First-principles data

Task: estimate the HSE06 result for Y₂AlN₃ in Immm, no. 71.
Answer: theoretical band gap 1.7 eV

Q: What does GLLB-SC give for the rocksalt magnesia(110) surface (film 22.5 angstroms in thickness)?
A: The theoretical band gap is 5.9 eV.
In experiments on bulk MgO (magnesia, Fm-3m), the band gap is 7.8 eV.

Q: What does PBE give for PbSe in Cmcm?
A: The theoretical band gap is 0.8 eV.
Experiment gives PbSe (phase not stated) a band gap of 0.27 eV (300 K, at L point).

Q: What does mBJ give for InGaAl₂O₆ in Cm, no. 8?
A: The theoretical band gap is 4.9 eV.

Task: estimate the LDA result for the InBP₂(11-20) surface in R3m, no. 160 (film 7.2 angstroms in thickness).
Answer: theoretical band gap 0.5 eV

Task: estimate the PBEsol result for bismuth selenide iodide in Pnma, no. 62.
Answer: theoretical band gap 1.5 eV
In experiments on it, the band gap is 1.32 eV (SbSI type).

Q: What does WC give for NiRuSi₄ in P4/mmm, no. 123?
A: The theoretical band gap is 0.0 eV.

Q: What does HSE06@PBE give for the β-carborundum(110) surface (H-terminated 7.7 Å slab)?
A: The theoretical band gap is 3.0 eV.
Experiment gives bulk SiC (β (cubic, 3C), F-43m) a band gap of 2.3 eV.

Task: estimate the HSE06@PBE result for the Cs₃BrI₂(110) surface in P4/mmm, no. 123 (film 6.3 angstroms in thickness).
Answer: theoretical band gap 4.6 eV

Task: estimate the HSE06@PBE result for orthorhombic tridymite (silicon dioxide) in C222₁, no. 20.
Answer: theoretical band gap 7.3 eV
As measured, SiO2 (phase not stated) has a band gap of 9.0 eV (300 K).

Q: What does LDA give for a (001) slab of α-sodium trioxovanadate(V) (film 11.1 angstroms in thickness)?
A: The theoretical band gap is 2.9 eV.
Measurements on bulk NaVO3 (C2/c) find a band gap of 3.1 eV (powder, 295 K, diffuse reflectance).

Q: What does PBE give for the (100) surface of CoNiSi2 in P21 (4.4 Å film)?
A: The theoretical band gap is 0.0 eV.